Q: What does DFT (PBEsol) give for BaNiO3 [P63mc] (-1.5% uniaxial strain along [11-20])?
A: The lowest ω_opt(Γ) (< 0 if imaginary) is 14.25 cm⁻¹.

Q: What does MACE-MPA-0+D3(BJ) (machine-learned potential) give for tungstenite (WS₂) [P6₃/mmc, #194] (-1% uniaxial strain along [1-100])?
A: The mean atomic volume is 17.8 A^3/atom.
Measurements on unstrained WS2 (P63/mmc) find a volume of 17.68 Å³/atom (diffraction).

Q: What does DD-r2SCANH+SOC give for Zn2Ga2O5 [R3m] (-1.5% biaxial strain in the (10-10) plane)?
A: The calculated electronic band gap is 4.11 eV.

Task: estimate the DFT (r2SCAN) result for CsTlCu₂Br₃Cl [P1, #1] (+1.2% biaxial strain in the (001) plane).
Answer: lowest ω_opt(Γ) (< 0 if imaginary) 19.70 cm⁻¹, average ε∞ 3.386 and polarization-averaged long-wavelength refractive index 1.840